Simulation summary

Formula	Symmetry	lab value	Method	Heat of formation [eV atom⁻¹]
CaGe(BO3)2	R-3	-	r2SCAN	-2.6
Cd₂SnGeP₄	I4̄	-	r2SCAN	-0.2
CuIn₃P₂S₂	P4̄m2	-	HSE06	-0.5
BaCu4As2	R-3m	-	r2SCAN	-0.4
Ca2AsI	R-3m	-	HSE06	-1.6
L12 Mn₃Ge	-	-	r2SCAN	-0.1
InAsSe	Pnma	-	rev-vdW-DF2	-0.3
CaNiP₂O₇	P1̄	-	r²SCAN+U	-2.6
RbLiTiF₆	P2₁/c	-	r2SCAN	-3.5
Ni₂Mn₃O₈	C2/m	-	r²SCANh	-1.8
fcc elemental tin	-	Sn (grey tin, Fd-3m): formation enthalpy = -2.09 kJ/mol (298 K, relative to white tin)	PBEsol	0.0
La₃Pd₆Ga₂	Im3̄m	-	r2SCAN	-0.8
MgZn₃O₄	Pmn2₁	-	HSE06	-1.8
Y4Ga2O	I4/mmm	-	r2SCAN	-1.3
wurtzite magnesium telluride	-	formation enthalpy = -208 kJ/mol (powder, tabulated experimental enthalpy)	HSE06+D3	-1.0
SmBi₃S₆	P2₁/m	-	r²SCAN+rVV10	-0.9
Sc2MgN	P63/mmc	-	r2SCAN	-1.1
Zr₅Al₃N	P6₃/mcm	-	r2SCAN	-0.8
Re₂C	P6₃/mmc	-	rev-vdW-DF2	-0.1
Ba₃Ga₄O₉	P1̄	-	r²SCAN+rVV10	-2.6
TmPdGa	Pnma	-	r2SCAN	-1.0
Ni₃Fe₂(SeO₃)₆·2H₂O	P1̄	-	r²SCAN+U	-1.1
Ba6ThO8	Fm-3m	-	HSE06	-2.8
MgTi₃Ni₄	R3̄m	-	r2SCAN	-0.3